1. lanthanum copper oxyselenide (LaCuOSe) (space group #129): HSE06 calculated smallest direct gap 2.719 eV [experiment: band gap = 2.8 eV (direct)]
2. Ce2PAs (space group R-3m): MACE-MPA-0 (machine-learned potential) volume 25.4 Å³/atom
3. VS₂O₈ (space group #146), F atom occupying an O lattice site (F_O) (site 8 of 8), 1 in 24: revPBE net spin moment of the cell 4 μB, largest spin moment on one atom 1.674 μB
4. ordered In₀.₅Ga₀.₅N (112̄0) surface (space group #160), 5.1 Å film: HSE06@PBE calculated smallest direct gap 1.512 eV [experiment: In0.5Ga0.5N (alloy, wurtzite, P63mc): band gap = 1.75 eV (film, 295 K, optical absorption)]
5. Ta₂Mo₃ (010) surface (space group #69), 4.6 Å film: PBE mean distance to the nearest neighbour 2.607 Å, distance between the film's outermost nuclei 2.348 Å, shortest distance between two atoms 2.484 Å
6. B2 TiCo (110) surface (space group #221), 10.5 Å film: vdW-DF density of states within about 0.2 eV of the Fermi level 0.909 states/eV per atom, spin polarisation near the Fermi level 16.57 %, largest spin moment on one atom 0.537 μB
7. ilmenite-type magnesium metastannate, Ga atom occupying a Mg lattice site (GaMg), 1 in 8: LDA (remark: doubtful: it includes the strain energy of another functional's geometry) substitution energy 3.12 eV
8. 1T-hafnium disulphide (space group #164), 2D form, 1 layer: vdW-DF-cx formation energy -1.71 eV/atom
9. Ga₄Al₃N₄P₃ (space group #8): PBEsol lattice constant a 11.35 Å, lattice constant b 3.446 Å, lattice constant c 10.31 Å, β of the conventional cell 94.99 °
10. Co₂Ni₂Cu (space group #166): MACE-MPA-0 (machine-learned potential) formation energy 0.04 eV/atom
11. SrPtIn₂ (001) surface (space group #63), 3.9 Å film: PBEsol work function 3.72 eV
12. niobium iron antimonide half-Heusler (110) surface, 8.4 Å film: PBE (remark: doubtful) work function 4.14 eV
13. MgZn2CdO4 (space group Pm): PBEsol mean distance from Zn to its 4 nearest neighbours 2.000 Å, mean distance from Cd to its 4 nearest neighbours 2.156 Å
14. HfSSe (space group #12): LDA electron effective mass 0.44 m_e
15. ordered Sc₀.₅Al₀.₅N (112̄0) surface (space group #160), 6.5 Å film: vdW-DF-cx ionization potential 4.14 eV
16. SrCo₂As₂ (space group #139), neutral As-site vacancy (VAs), 25-atom cell: PBE density of states within about 0.4 eV of the Fermi level 0.776 states/eV per atom, spin polarisation near the Fermi level 10.93 %, net spin moment of the cell 1.712 μB, largest spin moment on one atom 0.380 μB
17. Mg₃H₂Cl₄, thin (100)-oriented layer, about 7 Å thick (on the ordered crystal's own axes), with I for the outermost Cl: PBE electron affinity 3.14 eV
18. ordered Zn₀.₅Cd₀.₅Ga₀.₅Al₁.₅O₄ (space group #160), neutral Zn antisite on the Al site (ZnAl), 28-atom cell: PBEsol calculated widest gap near the Fermi level 2.587 eV, calculated gap between filled and empty levels 0.000 eV
19. Mg₆GaSb (space group #25): PBE+D4 density of states within about 0.4 eV of the Fermi level 0.436 states/eV per atom
20. ordered LuTa₀.₅Nb₀.₅O₄ (space group #3), neutral Ta antisite on the Lu site (TaLu) (site 1 of 2), 24-atom cell, from the pure elements: LAK (remark: doubtful: it includes the strain energy of another functional's geometry) formation energy 5.21 eV
21. ordered TiPtGe₀.₅Si₀.₅ (space group #160), neutral Pt-site vacancy (VPt) (next to 3 Ge, 1 Si and 4 Ti), 24-atom cell, from the pure elements: SevenNet-0 (machine-learned potential) formation energy 2.34 eV
22. YSc2N3 (space group C2/m), neutral Li interstitial, 24-atom cell, from the pure elements: PBEsol (remark: doubtful: it includes the strain energy of another functional's geometry) formation energy 2.14 eV
23. sodium selenide (Na₂Se), thin (110)-oriented layer, about 10 Å thick: PBE ionization potential 4.60 eV
24. LaLiOS (space group #129), Hf atom occupying a La lattice site (HfLa), 25% Hf: PBE lattice constant a 3.954 Å, lattice constant c 8.577 Å, mean distance from the doped site to its 4 nearest neighbours 2.072 Å, change in volume per atom -5.505 %
25. K₅Sr₂Bi₃ (100) surface (space group #139), 5.7 Å film: PBEsol surface energy 0.27 J/m2
26. CsKAgSbCl6 (space group F-43m): PET-OMat-S (machine-learned potential) (remark: doubtful: the cell and its end members may not have kept one structure) energy of mixing from Cs2AgSbCl6 and K2AgSbCl6 in the Fm-3m structure 0.924 meV/atom
27. NiNbO4 (space group P2/c), (001) surface, 5.0 Å film: r²SCAN+rVV10 largest spin moment on one atom 0.813 μB
28. titania (TiO₂) (space group #62), (001) facet, 9.0 Å film: PBE calculated band gap 2.62 eV [experiment: bulk TiO2 (phase not stated): band gap = 3.05 eV (above 800 K)]
29. Cs₂LiSbIBr₅ (space group #8): PBE electron effective mass 0.19 m_e
30. indium(III) arsenide (InAs), thin (110)-oriented layer, about 9 Å thick: PBEsol calculated smallest direct gap 0.848 eV
31. SnSSe (space group #8), Sb atom occupying a Se lattice site (SbSe) (site 1 of 3), 1 in 9: LDA (remark: doubtful) net spin moment of the cell 0.001 μB, largest spin moment on one atom 0.000 μB
32. Ga₂AlP₃ (space group #119), neutral Al-site vacancy (VAl), 30-atom cell, from the pure elements: PBEsol formation energy 4.88 eV